Computed values

According to r²SCAN, a Na_Li center in Cl6Cs2LiTl (Fm-3m) (1-in-4 replacement) has a lattice parameter a of 10.49 Å, an average distance from the dopant site to its 6 nearest neighbors of 2.684 Å and a relative variation of the volume per atom of 1.939 %.
According to GGA-PBEsol, Ca3Cu7Mg2 (R-3m) has an average volume per atom of 17 Å3/atom.
According to HISS, a neutral N_S center in C2N2PbS2 (C2/c) (supercell of 28 atoms) has a calculated E_LUMO − E_HOMO of 2.208 eV, a net spin magnetic moment per cell of 1 μ_B and a maximum atom-resolved spin moment of 0.301 μ_B.
According to B3PW91, Be substituting for C (site 2 of 2) in Y2C3N6 (C2/m) (1 in 9) (remark: doubtful: a hybrid seldom loses a moment, so this one has probably kept a false state from its start) has a calculated width of the largest electronic gap close to EF of 2.239 eV, a calculated E_LUMO − E_HOMO of 2.239 eV, a net spin magnetic moment per cell of 0.000 μ_B and a maximum atom-resolved spin moment of 0.509 μ_B.
According to SevenNet-l3i5 (machine-learned potential), the (111) surface of vacancy-ordered double perovskite K2TiCl6 (Fm-3m) (5.6 Å film) has an E_surf of 0.0 J m⁻².
According to r²SCAN-L, Ni12Si7Zr2 (P-3) has a DOS near EF (about ±0.4 eV) of 0.535 states/eV per atom.
According to GGA-PBEsol, a neutral V_S center (site 1 of 3) in Mg2S3Se3Zn4 (Cm) (supercell of 24 atoms) has an average nearest-neighbor outward relaxation at the defect site of -0.130 Å and a largest host-atom relaxation distance of 0.629 Å.
At the HSEsol level, a Ga_In center in In2NTi6 (P4/mmm) (1-in-8 replacement) shows a DOS near EF (about ±0.4 eV) of 0.737 states/eV per atom.
According to LDA, a (100)-oriented Cl4CsCu2Tl surface (I222) (t_film = 18.4 Å) has an ionization energy of 5.5 eV.
At the PET-MAD-S 1.6 (machine-learned potential) level, Sn substituting for Mg (next to 2 Ag, 1 Au, 5 La and 4 Mg) in Mg4La2AuAg (Amm2) (1 in 16) shows a substitution energy E_sub of -0.9 eV.
According to rSCAN, the (100) surface of HfGeO4 (P-421m) (11.6 Å film) (remark: doubtful: it includes the strain energy of another functional's geometry) has an E_surf of 1.3 J m⁻².
At the EAM (force field) level, a (001)-oriented AuFe2Pd8 surface (C2/m) (t_film = 11.8 Å) shows an E_surf of 1.9 J m⁻².
According to LDA, a Br_Ge center in 2H-germanium (1-in-48 replacement) (remark: doubtful: it includes the strain energy of another functional's geometry) has a substitution energy E_sub of 1.8 eV.
According to GGA-PBEsol, a (100)-oriented Cr4Ga surface (I4/m) (t_film = 9.5 Å) (remark: doubtful) has a net spin moment of 0.0 μB/atom.
According to PBEsol+DMFT, a Bi_Se center (next to 1 Ag and 3 Cr) in AgCr4Se8Zn (I-4m2) (1-in-16 replacement) has a maximum PM-phase persistent d-shell moment of 3.592 μ_B and a maximum short-time (τ = 0) d-shell moment of 3.771 μ_B.
At the GGA-PBEsol level, the (110) surface of SrScAgSSe2 (Cmcm) (3.8 Å film) shows an E_surf of 0.7 J m⁻².
At the r²SCAN level, a Sb_Se center in a sheet of HgSe2Te (1-in-24 replacement) (remark: doubtful) shows an ionization energy of 5.6 eV.
At the GGA-PBEsol level, an In_Ca center in CaO6SnY2 (R3) (1-in-4 replacement) shows a calculated width of the largest electronic gap close to EF of 2.895 eV and a calculated E_LUMO − E_HOMO of 0.000 eV.
At the LDA level, Cs2TaVCl12 (P2/m) (remark: doubtful: it includes the strain energy of another functional's geometry) shows an E_mix (ref. CsVCl6 and CsTaCl6, both C2/m) of 0.996 meV per atom.
According to HSE, a Ru_Fe center in Fe4MnSc (F-43m) (1-in-16 replacement) has a DOS near EF (about ±0.4 eV) of 0.626 states/eV per atom, a spin polarization P close to the Fermi level of -53.32 %, a net spin magnetic moment per cell of 56.39 μ_B and a maximum atom-resolved spin moment of 4.226 μ_B.
At the r²SCAN+rVV10 level, F substituting for O (site 1 of 7) in ThTa2O7 (C2/m) (1 in 28) shows a calculated width of the largest electronic gap close to EF of 3.304 eV and a calculated E_LUMO − E_HOMO of 0.000 eV.
At the SevenNet-l3i5 (machine-learned potential) level, CuO14S2Te2Y2 (P-1) shows an average volume per atom of 14 Å3/atom. As measured, it has a volume of 13.27 Å³/atom (298 K, diffraction).
At the GGA-PBEsol level, a Bi_Sn center in Cu7Sn (Fm-3m) (1-in-4 replacement) shows a DOS near EF (about ±0.4 eV) of 0.311 states/eV per atom.
According to r²SCAN, a (11-20)-oriented PRbZn surface (P-6m2) (t_film = 12.2 Å) has an ionization energy of 3.6 eV.
According to GGA-PBEsol, a Co_Fe center in Fe2Mn2Ni11Pt (P2/m) (1-in-4 replacement) has a substitution energy E_sub of 0.5 eV.
At the r²SCAN+D3(BJ) level, Ca4Ag2Ga (R-3m) shows a heat of formation of -0.3 eV per atom.
According to GGA-PBEsol, a neutral V_O center (site 3 of 5) in MgO5Sn2 (Cmc21) (32-atom cell, μi = μi(pure element)) has an E_form of 4.0 eV.
At the HSE level, CsTe (Pbam) shows a lattice parameter a of 6.273 Å, a lattice parameter b of 11.79 Å and a c-axis length of 5.050 Å. When it is measured, a = 11.629, b = 6.128, c = 4.96 Å (Rietveld refinement of powder diffraction data, on the paper's own axes).
According to r²SCAN+SOC, a neutral Zn_In center in InRhZnZr (F-43m) (32-atom cell, μi = μi(pure element)) has an E_form of 0.4 eV.
At the r²SCAN level, a (110)-oriented NiPd2Te2 surface (Ibam) (t_film = 10.9 Å) shows an E_surf of 0.8 J m⁻².
At the GGA-PBEsol level, Hf2Au3 (P4/nmm) shows an average volume per atom of 18 Å3/atom.
According to HSE, a neutral Cu_As center in AsCaCu (I41md) (supercell of 30 atoms) has a DOS near EF (about ±0.4 eV) of 0.257 states/eV per atom.